Calculated properties

InScN2 in R-3m | DFT-r2SCAN | bulk elastic modulus: 199 GPa
rock-salt SrO in Fm-3m, at 3 GPa | PET-OMAD-S (machine-learned potential) | bulk elastic modulus: 99 GPa; vs experiment: SrO (Fm-3m) at ambient pressure: bulk modulus 89 GPa
antifluorite Li2S in Fm-3m, (111) biaxial strain, ε = +1.2% | DFT-PBEsol | bulk elastic modulus: 39 GPa; vs experiment: unstrained Li2S (Fm-3m): bulk modulus 41 GPa
beta-SrCN2 in R-3m | DFT-PBEsol | bulk elastic modulus: 63 GPa
Cu2Ca in I4/mmm | PET-MAD-S 1.6 (machine-learned potential) | bulk elastic modulus: 57 GPa
WGeC2 in P-4m2 | MACE-MPA-0 (machine-learned potential) | bulk elastic modulus: 206 GPa
TiSiC2 in P-4m2 | DFT-PBEsol | bulk elastic modulus: 192 GPa
PbF2 in Fm-3m | PET-OMAD-S (machine-learned potential) | bulk elastic modulus: 68 GPa; vs experiment: bulk modulus 64 GPa (neutron diffraction under pressure)
CdPdMgLi in F-43m | DFT-PBEsol | bulk elastic modulus: 76 GPa
half-Heusler AgMgSb | PET-OMAD-S (machine-learned potential) | bulk elastic modulus: 62 GPa
WVCN in R3m | DFT-PBEsol | bulk elastic modulus: 300 GPa
L12 Pd3Ti | DFT-PBEsol | bulk elastic modulus: 208 GPa
zinc-blende GaSb in F-43m | DFT-PBEsol | bulk elastic modulus: 52 GPa; vs experiment: bulk modulus 57.92 GPa
rock-salt MgSe in Fm-3m | DFT-r2SCAN | bulk elastic modulus: 67 GPa; vs experiment: bulk modulus 62.8 GPa (powder, energy-dispersive X-ray diffraction under pressure)
CaO | DFT-PBEsol | bulk elastic modulus: 116 GPa; vs experiment: bulk modulus 113 GPa
InScSi2O7 in C2 | DFT-PBEsol | bulk elastic modulus: 164 GPa